PBE predicts that LaPd2O4 [I41/a] has a magnetization of 0.05 T, a magnitude of the spin polarization at the Fermi level of 15 % and an energy gain of the FM state over the most stable alternative spin configuration of 2 meV per magnetic atom. r2SCANh predicts that Ba2TiO4 [P21/c] has a V/N of 18 Å³/atom. In the lab, it shows a volume of 17.61 Å³/atom (diffraction). HSE06 gives BaPdF4 [P42/mmc] a calculated electronic band gap of 2.9 eV. r2SCAN+U predicts that MnFeO3 [R-3] has a V/N of 10 Å³/atom. PBE gives MnPd2N [I4/mmm] a calculated density of 9.39 g/cc, a formation energy with respect to competing phases of 109 meV atom⁻¹, an E_coh per atom of 4.24 eV per atom and a Fermi-level density of states of 0.49 per eV per atom. r2SCAN predicts that BaPtSb [Pnma] has a V/N of 26 Å³/atom. HSE06 predicts that Pb7Th3Si6O25 [P1] has a calculated electronic band gap of 4.0 eV. r2SCAN gives CaTa2O6 [P-31m] a V/N of 13 Å³/atom. In experiments on CaTa2O6 (Pnma), the volume is 12.41 Å³/atom (diffraction).